1. ZrSe2, 2D slab: HSE06@PBE valence band maximum below the vacuum level 6.07 eV
2. 1T-TaS2: PBE+D3(BJ) volume per atom 18.5 Å3/atom; vs experimental value: TaS2 (Fmm2): volume 35.06 Å³/atom (diffraction)
3. NiAsSe(001) in P2_13, No. 198, 8.8 Å film: DFT-PBE density of electronic states g(E) within roughly 0.2 eV on either side of the Fermi level 0.494 states/eV per atom
4. MoFeGa in I4mm, (100) surface, 7.1 Å film: DFT (LDA) (remark: doubtful: it includes the strain energy of another functional's geometry) specific surface energy 3.11 J/m²
5. Mo3ReS8 in Cm, No. 8: r2SCAN+rVV10 (remark: doubtful) density of electronic states g(E) within roughly 0.4 eV on either side of the Fermi level 0.342 states/eV per atom
6. layered LiMoO2 in R-3m, No. 166: DFT-PBEsol ΔEf -1.95 eV/atom
7. cubic SbNa3(110), 10.7 Å film: r2SCAN+D3(BJ) valence band maximum below the vacuum level 3.36 eV; vs experimental value: SbNa3 (P63/mmc): ionisation energy 3.1 eV (film, photoelectric threshold energy, photoemission threshold)
8. TiO2(B) in C2/m, No. 12, (100) facet, 17.3 Å film: DFT-HSE06 CBM depth below vacuum 4.09 eV; vs experimental value: TiO2 (phase not stated): electron affinity 4.1 eV
9. simple cubic Ge in Pm-3m, No. 221, neutral v_Ge, 32-atom cell: DFT-PBE average outward breathing displacement of the defect's nearest neighbours 0.084 Å, max. displacement of host atoms 0.084 Å
10. PbSiC2 in R3m, Bi substituting for Pb, under -1% of biaxial strain in the (0001) plane (on the ordered crystal's own axes), 1 in 7: DFT-r2SCAN (remark: doubtful: it includes the strain energy of another functional's geometry) substitutional energy 0.96 eV
11. NiFePdCo in P31m, No. 157: EAM (force field) Voigt–Reuss–Hill shear modulus 45.61 GPa, VRH Young's modulus 124.4 GPa, frequency of the highest optical mode at Γ in the computed cell 272.4 cm-1, ΔE_mix vs. P-6m2 NiFe2Co and P-6m2 NiPd2Co -16.14 meV atom⁻¹
12. CsKSe in F-43m, (110) surface, 8.5 Å film: AM05 (remark: doubtful: it includes the strain energy of another functional's geometry) specific surface energy 0.16 J/m²
13. OsCoSb4(110) in P2/m, No. 10, 8.5 Å film: DFT-PBE density of electronic states g(E) within roughly 0.2 eV on either side of the Fermi level 0.653 states/eV per atom
14. PbSnSTe(100) in Pmmn, No. 59, 4.4 Å film: DFT-PBEsol CBM depth below vacuum 3.58 eV
15. NbVN2 in P-6m2, No. 187: DFT-PBEsol density of electronic states g(E) within roughly 0.2 eV on either side of the Fermi level 0.312 states/eV per atom, ⟨vF⟩ 3.260 10⁵ m/s
16. CsCl-type CoAl(110), 8.0 Å film: DFT-PBEsol specific surface energy 2.45 J/m²